AsCl3 (R-3, no. 148) by LDA (remark: without LO-TO splitting) → top zone-centre optical mode 360 cm-1
Pd3Si4 (C2/m), +2% biaxial strain in the (001) plane, other dimensions held by r2SCAN (remark: doubtful) → strain energy per atom 11.42 meV/atom
Ge2H12B2N2 (P2_1/c, no. 14) by r2SCAN+rVV10 (remark: doubtful) → conduction-band effective mass 0.74 m_e
Hf3Pd2Al3 (P-62m, no. 189), lattice parameters set to Hf3Pd2In3 values by rev-vdW-DF2 → near-Fermi-level density of states (DOS, window half-width ≈ 0.2 eV) 0.637 states/eV per atom
SrCaCo4As4 (I422, no. 97) by PET-OMat-S (machine-learned potential) (remark: doubtful: it relaxed to a cell whose proportions differ from the given one's by over 8%) → average volume per atom 18 Å³/atom
TaRh2Al5 (Cm) by HSE06 → calculated VBM–CBM gap 0.0 eV
C6H8N2O2S (P2_1/c, no. 14) by HSE06+D3(BJ) → calculated VBM–CBM gap 4.1 eV
Pd9NiCu2 (P4/mmm) by PET-OMat-S (machine-learned potential) → average volume per atom 14 Å³/atom
Cr4CoRh (F-43m) by SevenNet-l3i5 (machine-learned potential) → average volume per atom 12 Å³/atom
Co5PdGe3 (Amm2, no. 38) by MACE-MPA-0 (machine-learned potential) → bulk modulus B_0 167 GPa
Ge3SiC2 (Imm2) by PET-OMAD-S (machine-learned potential) (remark: without LO-TO splitting) → top zone-centre optical mode 772 cm-1
MgZr2Pt4Zn (R3m), R3m order with 50% unlike pairs by PBEsol → average volume per atom 17 Å³/atom
LaInCu2Te4 (P2/m, no. 10), lattice parameters set to YInCu2Te4 values by HSE06 → strong optical absorption onset E_onset at 10 μm⁻¹ 1.623 eV, R at 589 nm 37.18 %, 589 nm refractive index 3.903, extinction coefficient κ (λ = 589 nm) 0.902, 193 nm refractive index 1.483, extinction coefficient κ (λ = 193 nm) 2.126
Ta4Nb2C3 (P3m1, no. 156) by PBEsol (remark: without LO-TO splitting) → top zone-centre optical mode 661 cm-1
Fe2NiPt (P4/mmm, no. 123) by RPA@PBEsol (remark: doubtful: it includes the strain energy of another functional's geometry) → E_form -0.2 eV per atom
Sc4Sb2PSe (P4/mmm, no. 123) by PBEsol → bulk modulus B_0 83 GPa
SrCaFeGeO6 (I-4m2, no. 119) by PBEsol → net spin moment 0.3 μ_B/atom
CsGdS2 (P6_3/mmc, no. 194) by LDA → net spin moment 1.8 μ_B/atom
TaW4Ru4 (I4/mmm, no. 139) by HISS → average volume per atom 15 Å³/atom
Mg2Hg3SSe4 (R3m, no. 160) by HSE06 → calculated lowest direct bandgap 0.676 eV
WInO4 (P-3m1, no. 164), ε_biax = -3% in the (10-10) plane by r2SCANh → calculated lowest direct bandgap 4.698 eV
RhCu6Pt (P-6m2) by PBEsol → near-Fermi-level density of states (DOS, window half-width ≈ 0.2 eV) 0.603 states/eV per atom, Hill shear modulus 43.66 GPa, Hill-averaged Young's modulus 121.9 GPa, single-crystal elastic constant C11 257.3 GPa, single-crystal elastic constant C12 197.7 GPa, single-crystal elastic constant C13 131.9 GPa
Ag2FeSnS4 (Fmm2, no. 42), ε_biax = +2% in the (001) plane by PBEsol → length of lattice vector a 7.914 Å, cell length b 7.915 Å, length of lattice vector c 11.27 Å, D_calc 4.879 g/cm³, mean distance to the closest neighbouring atom 2.346 Å, minimum first-shell distance around Fe 2.260 Å; vs observed: unstrained Ag2FeSnS4 (hocartite, I-42m): density = 4.77 g/cm³ (calculated for ideal formula, X-ray cell)
Be4ZnS5 (I-4m2, no. 119) by PET-OMat-S+D3(BJ) (machine-learned potential) → average volume per atom 15 Å³/atom
AgRbSn2O3 (R-3m, no. 166) by rSCAN → conduction-band effective mass 1.56 m_e
CsAgO (I4/mmm, no. 139) by CAM-B3LYP → average volume per atom 28 Å³/atom; vs observed: volume = 26.96 Å³/atom (diffraction)
Mg2Pb (Fm-3m) by r2SCAN → calculated lowest direct bandgap 0.650 eV
Fe3As (P6_3/mmc, no. 194), 120° magnetically ordered state by PBEsol → near-Fermi-level density of states (DOS, window half-width ≈ 0.2 eV) 1.529 states/eV per atom, maximum atom-resolved spin moment 1.470 μ_B
NiO2 (I4_1/amd, no. 141) by HISS (remark: doubtful) → calculated VBM–CBM gap 0.4 eV
Zr2Mo2CN3 (Imm2, no. 44) by HSE06 → calculated VBM–CBM gap 0.0 eV
Ag2HgGeSe2Te2 (Ama2, no. 40) by r2SCAN → D_calc 6.242 g/cm³, mean distance to the closest neighbouring atom 2.585 Å, length of lattice vector a 8.730 Å, cell length b 8.662 Å, length of lattice vector c 12.69 Å
AgAuSn (F-43m) by rSCAN → average volume per atom 22 Å³/atom